Calculated properties

Calculations on L1₁-ordered PtCu with PW91 yield a Fermi-surface average of vF of 7.439 10⁵ m/s.

Calculations on V2ZnAl (space group P4/mmm) with PBE (remark: doubtful) yield a Fermi-surface average of vF of 2.797 10⁵ m/s.

With revPBE, we obtain for TaNbAsP (space group Imm2) (remark: doubtful) a Fermi-surface average of vF of 3.224 10⁵ m/s.

With rVV10, we obtain for GeAlAsSe (space group P4/mmm) (remark: doubtful) a Fermi-surface average of vF of 7.667 10⁵ m/s.

With r2SCAN, we obtain for TiSTe (space group P3m1) a Fermi-surface average of vF of 2.616 10⁵ m/s.

Calculations on L21 Co2FeAl with PBE yield a Fermi-surface average of vF of 6.186 10⁵ m/s and a largest local magnetic moment (spin contribution) of 2.643 μ_B. Measurements on CoFe0.5Al0.5 (Pm-3m) find an ordered moment of 2.68 μB (film, 10 nm, for Fe, 300 K, XMCD sum rules).

Calculations on NbMo2 (space group P-3m1) with PBEsol (remark: doubtful) yield a Fermi-surface average of vF of 7.576 10⁵ m/s.

Calculations on ZrN (space group P63/mmc) with revPBE (remark: doubtful) yield a Fermi-surface average of vF of 4.552 10⁵ m/s.

Calculations on copper chromium diselenide (space group R3m) with PBEsol yield a Fermi-surface average of vF of 1.991 10⁵ m/s and a largest local magnetic moment (spin contribution) of 2.756 μ_B.

Calculations on AgAuSn (space group I4mm) with revPBE (remark: doubtful) yield a Fermi-surface average of vF of 10.10 10⁵ m/s.

With r2SCAN, we obtain for CeS (space group Fm-3m) a Fermi-surface average of vF of 1.345 10⁵ m/s.

Calculations on GaAl2 (space group I4/mmm) with LDA (remark: doubtful) yield a Fermi-surface average of vF of 11.64 10⁵ m/s.

With LDA, we obtain for RhAl3 (space group Pm-3m) (remark: doubtful) a Fermi-surface average of vF of 6.017 10⁵ m/s.

With LDA (VWN), we obtain for LiBeIrCu (space group F-43m) a Fermi-surface average of vF of 8.603 10⁵ m/s.

With WC, we obtain for CrB-type CaSi (space group Cmcm) (remark: doubtful) a Fermi-surface average of vF of 3.535 10⁵ m/s.

With PBE, we obtain for NiCu3 (space group Pmmm) a Fermi-surface average of vF of 4.892 10⁵ m/s.

With PBEsol, we obtain for Ru3Ag (space group P4/mmm) (remark: doubtful) a Fermi-surface average of vF of 3.718 10⁵ m/s.

Calculations on EuO (space group Fm-3m) with PBE yield a Fermi-surface average of vF of 1.364 10⁵ m/s and a largest local magnetic moment (spin contribution) of 6.572 μ_B. As measured, EuO (Fm-3m) has an ordered moment of 6.9 μB (rock salt, for Eu).

With LDA, we obtain for AgCuAl2 (space group P4mm) (remark: doubtful) a Fermi-surface average of vF of 7.795 10⁵ m/s.

With LDA, we obtain for WMoN2 (space group P3m1) (remark: doubtful) a Fermi-surface average of vF of 3.322 10⁵ m/s.

Calculations on L11 NiCu with RPBE yield a Fermi-surface average of vF of 3.535 10⁵ m/s.

With PBEsol, we obtain for CaCd3 (space group Pm-3m) (remark: doubtful) a Fermi-surface average of vF of 8.038 10⁵ m/s.

With PW91, we obtain for AuCu3-type YSn3 (space group Pm-3m) a Fermi-surface average of vF of 7.253 10⁵ m/s.

With WC, we obtain for titanium monosulfide (space group P-6m2) a Fermi-surface average of vF of 2.506 10⁵ m/s.